AsFe$_2$Ni$_9$ (P4/mmm), P = 7.5 GPa; r2SCAN; net magnetic moment μ: 0.96 μ_B/atom
Sr2PdCoSi2 (P-4m2); PBEsol; net magnetic moment μ: 0.07 μ_B/atom
trirutile O$_6$Ta$_2$V, -1% equibiaxial strain in (100); PBEsol (remark: not the ground state); net magnetic moment μ: 0.31 μ_B/atom
Fe$_2$NiSe$_4$ (C2/m); r2SCAN (remark: doubtful); net magnetic moment μ: 0.72 μ_B/atom
L12-ordered CoPt$_3$, uniaxial strain ε = -0.75% along [110]; BEEF-vdW (remark: doubtful); net magnetic moment μ: 0.77 μ_B/atom; vs expt.: unstrained Co0.25Pt0.75 (Pm-3m): saturation moment per atom 0.7 μB
CoMnSi (I4mm), at the lattice parameters of MnCoGe; LDA (VWN); net magnetic moment μ: 0.90 μ_B/atom
Al$_4$CoNi (P3m1); PBEsol; net magnetic moment μ: 0.09 μ_B/atom
Ag$_3$AlCo$_3$ (R3m), FM ordering; v2-sregTM; net magnetic moment μ: 0.58 μ_B/atom
EuGeIr$_2$Si (P4/nmm); PBE+U; net magnetic moment μ: 1.40 μ_B/atom
Cs2FeBrF6 (I4/mmm), -2.4% uniaxial strain along [110]; LDA+U; net magnetic moment μ: 0.50 μ_B/atom
NpBr$_3$ (neptunium tribromide) (P6$_3$/m); PBEsol+U; net magnetic moment μ: 1.00 μ_B/atom
CsK2RhO2 (I4/mmm), +1% biaxial strain in the (001) plane; PBEsol; net magnetic moment μ: 0.33 μ_B/atom
Cr$_4$Se$_8$Zr (P$\bar{3}$m1), at the lattice parameters of Cr$_4$TiSe$_8$; r2SCAN; net magnetic moment μ: 0.88 μ_B/atom
CrN (I4/mmm), +1% biaxial strain in the (110) plane; r2SCAN; net magnetic moment μ: 0.00 μ_B/atom
MnN$_2$Se$_2$ (C2/m), collinear up-up-down state; HSE12; net magnetic moment μ: 0.20 μ_B/atom
CaCoGe$_2$Ni (I$\bar{4}$m2); HSE06; net magnetic moment μ: 0.28 μ_B/atom
MoSeTe$_3$V (P3m1); HSE06; net magnetic moment μ: 0.19 μ_B/atom
FeS (iron(II) sulfide) (P$\bar{6}$m2), P = 12 GPa; PBEsol (remark: not the ground state); net magnetic moment μ: 0.93 μ_B/atom
VSnS2Se2 (P-3m1); r²SCAN+rVV10; net magnetic moment μ: 0.17 μ_B/atom
Ni$_3$Pt$_2$Rh (P3m1); PBEsol; net magnetic moment μ: 0.53 μ_B/atom
Co$_2$FeTi$_2$ (Immm); PBEsol; net magnetic moment μ: 0.27 μ_B/atom
Pu$_4$S$_3$Se (Pm$\bar{3}$m), +2.4% equibiaxial strain in (001); PBEsol; net magnetic moment μ: 2.84 μ_B/atom
Ba$_2$IrO$_4$ (P2/m); PBEsol; net magnetic moment μ: 0.11 μ_B/atom
Ga$_5$NiTaTi (P4/mmm); PBEsol; net magnetic moment μ: 0.10 μ_B/atom
Pb2CrWO6 (Fm-3m), +0.8% uniaxial strain along [110]; PBEsol; net magnetic moment μ: 0.20 μ_B/atom
Ca2CrO4 (I4/mmm), +4.5% shear strain between [110] and [001]; r2SCAN; net magnetic moment μ: 0.29 μ_B/atom
elpasolite CrCs$_2$F$_6$K; r²SCAN+rVV10; net magnetic moment μ: 0.30 μ_B/atom
AlCoCuMn (F$\bar{4}$3m); OFR2; net magnetic moment μ: 1.11 μ_B/atom
CoFe$_4$Ni$_{15}$ (P4/mmm), uniaxial strain ε = -2% along [110]; PBEsol; net magnetic moment μ: 1.13 μ_B/atom
NpFe2 (Fd-3m); r²SCAN+SOC (remark: doubtful); net magnetic moment μ: 0.06 μ_B/atom; vs expt.: saturation moment per atom 0.867 μB (cubic Laves phase (MgCu2 type), magnetization)
Ta2VSnSe8 (P3m1), -3% uniaxial strain along [11-20]; BEEF-vdW; net magnetic moment μ: 0.09 μ_B/atom
Mn2Pd4InAs (R-3m); PBEsol; net magnetic moment μ: 1.06 μ_B/atom